| compound | symmetry | expt. | functional | result |
|---|---|---|---|---|
| normal spinel MgAl₂O₄ | - | bulk modulus = 194 GPa (cubic spinel, single crystal, high-pressure single-crystal XRD) | r2SCAN meta-GGA | band gap pressure coefficient 49.8 meV/GPa; calculated band gap volume deformation potential -10.0 eV; calculated direct band gap deformation potential ∂E_g,dir/∂ln V -9.99 eV; incompressibility K 201 GPa |
| TiAu6In2 | C2/m | - | r2SCAN meta-GGA | number of electrons in occupied 5p states per In atom 2.5; DOS-weighted average of E − E_F over occupied In 5p states -4.16 eV |
| KCaTaS₄ | P2₁/m, monoclinic | - | r2SCAN+rVV10 shifted to the HSE06 gap | direct absorption edge (α = 1 μm⁻¹) 3.66 eV; calculated absorption onset energy minus bandgap 0.34 eV; direct absorption edge (α = 10 μm⁻¹) 3.79 eV; coefficient of direct absorption for 589 nm light 0.00 per μm; ideal solar cell efficiency η (thickness L = 0.5 μm, direct absorption) 0.9 % |
| ZrNi₄Si₂ | P4₂/mnm, tetragonal | - | r2SCAN meta-GGA | ratio of absorption cross-section to particle volume for a small sphere suspended in water at wavelengths of 400 to 700 nm 20 μm²/μm³; ratio of absorption cross-section to particle volume for a small sphere suspended in water at wavelengths of 700 to 1350 nm 4.6 μm²/μm³ |